| Crystal | Space group | System | Functional | Remark | Result | measured |
|---|---|---|---|---|---|---|
| chalcopyrite beryllium silicon nitride | I4̄2d, tetragonal | - | GW (G₀W₀@HSE06) | - | theoretical min. direct gap 5.373 eV | - |
| Hf₂ZrN | C2, monoclinic | - | GGA-PBEsol | - | DOS near EF (about ±0.4 eV) 0.615 states/eV per atom; Voigt–Reuss–Hill shear modulus 76.56 GPa; VRH Young's modulus 197.4 GPa; highest Γ-point phonon frequency of the simulation cell 528.6 cm-1; ΔE_mix vs. P6322 Hf₃N and P6322 Zr₃N 1.115 meV per atom; Voigt-Reuss-Hill Poisson ratio ν_VRH 0.289 | - |
| CaHOF | Pmn2₁, orthorhombic | - | GGA-PBEsol | - | ΔEf -2.70 eV atom⁻¹ | - |
| IrPt₄ | I4/m, tetragonal | - | GGA-PBEsol | - | K0 307 GPa | - |
| Nb₃CoMo₄ | P4/mmm, tetragonal | - | GGA-PBEsol | - | elastic stiffness constant C13 158.1 GPa; elastic stiffness constant C33 362.7 GPa; elastic stiffness constant C44 65.80 GPa; largest local magnetic moment (spin contribution) 1.081 μB; Voigt-Reuss-Hill Poisson ratio ν_VRH 0.343; polycrystalline P-wave velocity 5.920 km s⁻¹ | - |
| LaYCu₂ | P4/mmm, tetragonal | - | r2SCAN+SOC | - | DOS near EF (about ±0.2 eV) 0.741 states/eV per atom | - |
| Fe₅Ni₃ | R32, rhombohedral | - | GGA-PBEsol | without LO-TO splitting | ω_max(Γ) 372 cm-1 | - |
| tantalum phosphide (TaP) | I4₁md, tetragonal | +1.6% (001) biaxial strain, out-of-plane dimension fixed | Hartree-Fock+SOC | - | strain-induced change in total energy 14.01 meV per atom; mean in-plane stress σ∥ (positive = tensile) 8.245 GPa | - |
| L12 VIr₃ | - | under uniaxial strain of +1.5% in the [001] direction | optB88-vdW | - | volume per atom 14.2 Å³/atom | unstrained VIr3 (Pm-3m): volume = 13.83 Å³/atom (diffraction) |
| BaMn₂NAs | I4mm, tetragonal | - | r²SCAN | doubtful | ΔEf -0.51 eV atom⁻¹ | - |
| B1 yttrium nitride | - | under uniaxial strain of -1.5% in the [001] direction | TM | - | strain-induced change in total energy 3.504 meV per atom; σ (uniaxial, tension positive) -5.098 GPa | - |
| La4SeS3F4 | Fmm2 | - | HSE | doubtful: it includes the strain energy of another functional's geometry | ΔE_mix vs. P6̄m2 LaSF and P6̄m2 LaSeF 4.970 meV per atom | - |
| Ge7C9 | P3m1 | - | PET-OMat-S (machine-learned potential) | - | ΔEf 0.66 eV atom⁻¹ | - |
| Ag₂CdPbS₂Se₂ | Fmm2, orthorhombic | +3.6% [100]/[010] shear strain | HSE12+SOC | doubtful | theoretical bandgap energy 0.52 eV | - |
| Sr₂CuZn | R3m, rhombohedral | - | GGA-PBEsol | - | elastic stiffness constant C13 11.41 GPa; elastic stiffness constant C33 27.58 GPa; elastic stiffness constant C44 6.71 GPa; ħω_p (directional average) 4.191 eV; Drude plasma frequency for light polarized in the basal plane 4.299 eV; intraband plasma frequency ωp (E ∥ c) 3.965 eV | - |
| Ba5SSe4 | Immm | - | PET-OMat-S (machine-learned potential) | - | lowest zone-centre optic mode frequency (negative when imaginary) 48.84 cm-1 | - |
| indium sulfide (In₂S₃) | Fddd, orthorhombic | - | r²SCAN | - | static εr 24.5 | In2S3 (I41/amd): static permittivity = 13.5 |
| CaLaAuCu | P3m1, trigonal | in the CaLaIrCu lattice | GGA-PBEsol | - | basal-plane ρe-ph at 300 K 51.21 uOhm cm; phonon-limited resistivity along the c axis at 300 K 66.30 uOhm cm; electron-phonon mass enhancement parameter λ 0.467; electronic mean free path ℓ at 300 K 3.099 nm | - |
| BaGa₂SeSTe₂ | Ama2, orthorhombic | - | PBEsol+D3(BJ) | doubtful: it includes the strain energy of another functional's geometry | ΔE_mix vs. Cccm BaGa₂Se₂Te₂ and Cccm BaGa₂S₂Te₂ 0.991 meV per atom | - |
| Cu₂HgSiSe₃S | Cm, monoclinic | - | MS2 | - | theoretical bandgap energy 0.32 eV | - |
| Ba₂PI | R3m, rhombohedral | - | r²SCAN | doubtful | harmonic average of the effective mass of holes over crystal directions 2.308 m_e | - |
| ordered SnS₀.₆Te₀.₄ | C2/m, monoclinic | in the Pb₅S₃Te₂ lattice | HISS+SOC | - | theoretical bandgap energy 0.21 eV | - |
| AlB2-type yttrium disilicide | - | under uniaxial strain of -0.8% in the [0001] direction | SOGGA | without LO-TO splitting | ω_max(Γ) 426 cm-1 | - |
| CsMgAuTe₂ | Cmme, orthorhombic | - | GGA-PBEsol | - | static εr 10.8 | - |
| ordered Zr₀.₅Ti₀.₅Si | Amm2, orthorhombic | - | optB88-vdW | - | volume per atom 16.6 Å³/atom | - |
| HfMoB₂ | Amm2, orthorhombic | - | r2SCAN+SOC | - | volume per atom 11.4 Å³/atom | - |
| IrCu₈ | I4/mmm, tetragonal | under uniaxial strain of +1.5% in the [110] direction | BEEF-vdW | - | theoretical bandgap energy 0.00 eV | - |
| Co₂AgAl₃ | P4/mmm, tetragonal | - | r²SCAN | - | bulk resistivity at room temperature 13.6 uOhm cm | - |
| tetragonal Mn₃Ga | - | under uniaxial strain of -1% in the [001] direction | r2SCAN+rVV10 | - | volume per atom 13.1 Å³/atom | - |
| HgCd₂S₃ | I4̄m2, tetragonal | - | HSE | - | theoretical min. direct gap 1.488 eV | - |
| SnZr2S3Se3 | P3m1 | - | MACE-MPA-0+D3(BJ) (machine-learned potential) | - | volume per atom 23.4 Å³/atom | - |
| CaPtIn₅ | P4/mmm, tetragonal | - | r²SCAN | - | cell parameter a 4.715 Å; cell parameter along the c axis 7.472 Å; mass per unit volume 8.090 g/cm^3; ⟨dNN⟩ 2.927 Å | - |